Sc3TiZn4 (P4/mmm) by r²SCAN => heat of formation -0.36 eV/atom
Ca2BiSbO6 (C2/m) by PBEsol => mean atomic volume 13.9 Å³/atom
TaRhCoCu (F-43m) by HSE06 => elastic stiffness coefficient c44 127.4 GPa, isotropic Poisson ratio (VRH) 0.354
HfTaIn4 (P4/mmm), +2% biaxial strain in the (001) plane by HSE06 (remark: without LO-TO splitting) => highest optical phonon frequency at Γ 168 cm^-1
BeCu2SiS4 (I-42m), +3% biaxial strain in the (100) plane by r²SCAN => lowest zone-centre optic mode frequency (negative when imaginary) 102.8 cm^-1, relative permittivity ε_r (electronic contribution, averaged over directions) 6.580, n_∞ (orientational average) 2.565
K2HfF4Cl2 (C2/m) by PET-MAD-S 1.6 (machine-learned potential) => mean atomic volume 20.3 Å³/atom
MgTlF3 fluoroperovskite, at 2 GPa by PBEsol => lowest zone-centre optic mode frequency (negative when imaginary) 99.88 cm^-1, relative permittivity ε_r (electronic contribution, averaged over directions) 3.315, n_∞ (orientational average) 1.821, birefringence (n_e − n_o) 0.000
BaSr3Pd (Pm-3m) by PET-OMAD-S (machine-learned potential) => mean atomic volume 43.7 Å³/atom
Bi2OS2 (P4/nmm), +4.5% shear strain between [001] and [100] by r²SCAN+D3(BJ)+SOC => strain-induced change in total energy 1.608 meV/atom, shear stress 0.588 GPa
GaB3As3Sb (P3m1) by HSE06 => heat of formation 0.08 eV/atom
γ-indium monoselenide, -1% uniaxial strain along [1-100] by rVV10 (remark: doubtful: the gap is so narrow that the bands may be crossed or inverted) => theoretical lowest direct bandgap 0.082 eV [observed: unstrained InSe (rhombohedral, R3m): smallest direct gap 1.35 eV]
AlNbO4 (Pnc2) by PBEsol => bulk modulus K 200 GPa
Tl2HfBr2I4 (C2/m) by HSE06 => theoretical lowest direct bandgap 3.116 eV
lead selenide (PbSe) (I4/mmm), at 2 GPa by optB88-vdW => mean atomic volume 29.7 Å³/atom [observed: PbSe (Fm-3m) at ambient pressure: volume 28.71 Å³/atom (diffraction)]
V2MoWO10 (P-4) by HISS (remark: not the ground state; doubtful) => direction-averaged hole mass m_h (harmonic mean) 3.984 m₀
silver indium telluride (AgInTe2) (I-42d) by HSE06 => theoretical bandgap energy 0.99 eV [observed: band gap 0.93 eV]
wurtzite indium antimonide (P6_3mc) by PET-OMat-S (machine-learned potential) => lowest zone-centre optic mode frequency (negative when imaginary) 30.76 cm^-1
Al3NP2 (Imm2), at 20 GPa by HSE06 => mean atomic volume 14.4 Å³/atom
YInSc2B2N6 (Cm) by PET-OMat-S (machine-learned potential) (remark: without LO-TO splitting) => highest optical phonon frequency at Γ 1343 cm^-1
La2SeSAt2 (Cm) by SCAN+rVV10 => LaSAt–LaSeAt mixing energy (R-3m endmembers as reference) 12.10 meV/atom
CuCl3 (C2/m), -2.4% uniaxial strain along [001] by HSE06+D3(BJ) => maximum spin magnetic moment on a single atom 0.775 μB
barium monosilicide (BaSi) (Imma) by PBEsol => mean atomic volume 27.6 Å³/atom [observed: BaSi (Cmcm): volume 30.97 Å³/atom (diffraction)]
SrIrGe2 (R-3m) by PBEsol => lowest zone-centre optic mode frequency (negative when imaginary) 66.63 cm^-1
ScCuAg (I4mm) by PET-OMat-S (machine-learned potential) => bulk modulus K 93 GPa